First-principles data

O7TeV2 (P212121, No. 19); DFT-r2SCAN; stabilization energy due to electron self-trapping 0.82 eV; depth of the electron polaron state below the conduction band minimum 1.74 eV
ScB3C3 (Pmm2); DFT-r2SCAN; enthalpy of formation -0.26 eV atom⁻¹
columbite-type tin dioxide; DFT-r2SCAN; shear modulus 91 GPa; elastic modulus 238 GPa; vs experiment: SnO2 (P42/mnm): shear modulus = 101.7 GPa, Young's modulus = 262 GPa (single crystal, Voigt-Reuss-Hill average of ultrasonic elastic constants)
CuIn2Pt2SbZr3 (Cm, No. 8); DFT-r2SCAN; bulk modulus B 128 GPa
B8BiTlZr5 (P3m1, No. 156); r2SCAN+rVV10; enthalpy of formation -0.88 eV atom⁻¹
Sc2MgCu2 intermetallic (P4/mbm, No. 127), (310) face; DFT-r2SCAN; WF 3.82 eV
sodium tin boride (NaSnB3) (R-3m, No. 166); DFT-r2SCAN; average volume per atom 15.3 Å^3/atom
VCoB3 (Cmcm); DFT-PBEsol; net magnetization 0.00 Bohr magnetons per atom
scandium hafnium niobium nitride (Sc3Hf4NbN8) (P4/mmm, No. 123); DFT (LDA); enthalpy of formation -2.16 eV atom⁻¹
calcium lanthanum germanide (CaLaGe3) (Fddd, No. 70); DFT-r2SCAN; shear modulus 30 GPa; elastic modulus 75 GPa
SbSe3Ti5 (Cm, No. 8); r2SCAN+D3; shear modulus 43 GPa; elastic modulus 107 GPa
rubidium magnesium telluride (Rb2Mg17Te18) (P-4m2, No. 115); r2SCAN+rVV10; calculated band gap E_g 0.00 eV
thallium tantalum oxide (TlTaO3) (R3m, No. 160); DFT-r2SCAN; calculated lowest direct bandgap 1.68 eV
Ag8B7BeGdHg15Se32 (P2, No. 3); r2SCAN+rVV10 (remark: the magnetic order is undecided); largest local moment 6.98 Bohr magnetons; saturation magnetization 0.05 T; E(lowest non-FM order) − E(FM) 0.0 meV per magnetic atom
vanadium (Im-3m, No. 229); DFT-r2SCAN; enthalpy of formation 0.00 eV atom⁻¹
cadmium silicon arsenide (P-4m2, No. 115); DFT-HSE06; calculated lowest direct bandgap 0.31 eV; vs experiment: CdSiAs2 (chalcopyrite, I-42d): band gap = 1.55 eV (298 K, direct)
lithium cobalt vanadium oxide (LiCoV4O8) (R3m, No. 160); DFT-r2SCAN; average volume per atom 10.2 Å^3/atom
copper nickel technetium oxide (Cu2NiTcO4) (P-1, No. 2); r2SCAN+U; bulk modulus B 149 GPa
Sr3SiO (Pnma); r2SCAN+rVV10; volumetric mass density 4.02 g/cm3; E_compound − E_competing phases -24 meV per atom; cohesive energy 4.23 eV atom⁻¹
Cs4Li3MgSbTe3 (P21/m); HSE06+D3; average volume per atom 32.5 Å^3/atom
scandium rhodium oxide (Sc3RhO6) (R-3, No. 148); DFT-r2SCAN; shear modulus 73 GPa; elastic modulus 193 GPa
CaDy2Se4 (P2/m); r2SCAN+rVV10; volumetric mass density 5.80 g/cm3; E_compound − E_competing phases 15 meV per atom
La3CuO6 (P2/m); r2SCAN+U; calculated band gap E_g 1.10 eV
O5STe (P-1, No. 2); r2SCAN+D4; average volume per atom 13.5 Å^3/atom